Within r2SCAN, BT2 [Pnma] (+1.5% biaxial strain in the (100) plane) is found to have a lattice constant a of 10.09 Å, a lattice constant b of 3.984 Å, a lattice constant c of 11.09 Å, a density of 4.663 g/cm³, a mean distance to the nearest neighbour of 1.941 Å and a shortest distance from O to its first shell of neighbours of 1.746 Å. When BaTi2O5 (Pnma) is measured, a = 10.238, b = 3.927, c = 10.928 Å (diffraction, on the paper's own axes). When unstrained BaTi2O5 (monoclinic, C2) is measured, the density is 5.2 g/cm³ (single crystal).

GaVO4 [Cmcm] (-1.5% uniaxial strain along [100]) was studied in HSE06, where its longest distance from O to its first shell of neighbours equals 2.003 Å and its mean transverse strain equals 0.575 %.

Within r2SCAN, CrFe₅Ni [R3m] (remark: doubtful) is found to have a volume of 11.9 Å³/atom.

SrMg₂Au₂In₂ [R-3m] was studied in r2SCAN, where its volume equals 24.3 Å³/atom.

Within PBEsol+DMFT, TaVO₄ [Pmc2₁] is found to have a largest lasting moment of a d shell in the paramagnet of 1.926 μB and a largest instantaneous moment of a d shell of 2.142 μB.

Within N12, ZrAgZn₂ [Fm-3m] is found to have an elastic constant C44 of 54.41 GPa, a Poisson's ratio (Hill average) of 0.319, a longitudinal speed of sound in a polycrystal of 4.502 km/s, a transverse speed of sound in a polycrystal of 2.319 km/s and an elastic Debye temperature of 303.4 K.

Within SCAN, Ir₄NiCu [P3m1] is found to have a volume of 12.9 Å³/atom.

Hf₃Si₅Ge [C2] was studied in r2SCAN, where its elastic Debye temperature equals 470.3 K.

SrLi₂Y₃S₆ [C2/m] was studied in PBEsol, where its lowest optical phonon at the zone centre (negative if imaginary) equals 106.0 cm⁻¹.

MgHg4SeTe4 [Imm2] was studied in r2SCAN, where its density equals 6.919 g/cm³, its mean distance to the nearest neighbour equals 2.788 Å, its lattice constant a equals 4.605 Å, its lattice constant b equals 4.608 Å, its lattice constant c equals 32.03 Å and its mean distance from the Mg site to its 4 nearest neighbours equals 2.791 Å.

Within PET-OMat-S (machine-learned potential), double perovskite Ba₂MnMoO₆ is found to have a bulk modulus of 117 GPa.

Within r2SCAN, Y₂CoCuO₆ [R-3] is found to have a largest spin moment on one atom of 1.050 μB.

Within WC, YP [Cmcm] is found to have a density of states within about 0.2 eV of the Fermi level of 0.109 states/eV per atom.

Within r2SCAN, VMoCl₆ [R-3] is found to have a volume of 22.0 Å³/atom.

Co₂PtPd [P4/nmm] was studied in PBEsol+SOC, where its net magnetic moment equals 1.07 μB/atom.

ZrCrPt₆ [P4/mmm] (on the lattice of VCrPt6) was studied in r2SCAN, where its net magnetic moment equals 0.41 μB/atom.

Within LDA, Hf5MoCo4 [P4/mmm] (+3% shear strain between [100] and [001]) is found to have a net magnetic moment of 0.12 μB/atom.

hexagonal close-packed aluminium (+1.6% uniaxial strain along [0001]) was studied in HSE12s, where its density of states within about 0.2 eV of the Fermi level equals 0.365 states/eV per atom and its mean Fermi velocity equals 16.63 10⁵ m/s.

HfZr₃S₃Se₅ [Cm] (at 2 GPa) was studied in rev-vdW-DF2, where its volume equals 22.9 Å³/atom.

Rb₃Cl₂Br [P-3m1] was studied in PBEsol+D3 (remark: doubtful), where its hole mass (harmonic mean over directions) equals 2.352 m_e.

Sr₂SnCl₈ [C2/m] was studied in r2SCAN, where its density equals 3.077 g/cm³, its mean distance to the nearest neighbour equals 2.586 Å, its lattice constant a equals 12.12 Å, its lattice constant b equals 9.350 Å, its lattice constant c equals 5.875 Å and its β of the conventional cell equals 110.5 °.

Within r2SCAN, Ba₃Ga₂Ge₂ [Immm] (remark: without LO-TO splitting) is found to have a highest zone-center phonon frequency of 236 cm-1.

Within r2SCAN, CaCu₃PdZn₂ [Fmm2] (+0.8% biaxial strain in the (001) plane) is found to have a volume of 15.3 Å³/atom.

CaSbAsO₆ [P312] was studied in HSE12, where its theoretical smallest direct gap equals 5.873 eV.